We ran BEEF-vdW on BaSrLa2Pt8 in Immm and found that its cell volume per atom is 24.8 A^3/atom.

In experiments on HgF2 (Fm-3m), the formation enthalpy is -422.58 kJ/mol, or -1.4599 eV/atom (298 K). We ran DFT-LDA on HgF2 in Pnma (remark: doubtful: it includes the strain energy of another functional's geometry) and found that its ΔE_f is -1.61 eV/atom.

When Ga2AlN2P in Imm2 is calculated with HSE06 hybrid DFT, the calculated E_g^dir is 1.199 eV.

When CrMoPd8 in P4/m (in the CrMoNi8 lattice) is calculated with r2SCAN meta-GGA, the calculated bandgap energy is 0.00 eV.

We ran r²SCAN+rVV10 on CaInVF6 in P312 (-2.25% strain applied along the [0001] axis) and found that its largest on-site spin moment is 1.647 μ_B.

When CaZrN2 in R-3m (at 4 GPa) is calculated with TM, the cell volume per atom is 13.0 A^3/atom.

In the lab, RuO2 (P42/mnm) shows a volume of 10.45 Å³/atom (diffraction). We ran GFN1-xTB (tight binding) on ruthenium dioxide in P4_2/mnm and found that its cell volume per atom is 10.6 A^3/atom.

When MgZn2SSe2 in P3m1 (in the MgCd2SSe2 lattice) is calculated with WC, the calculated bandgap energy is 0.54 eV.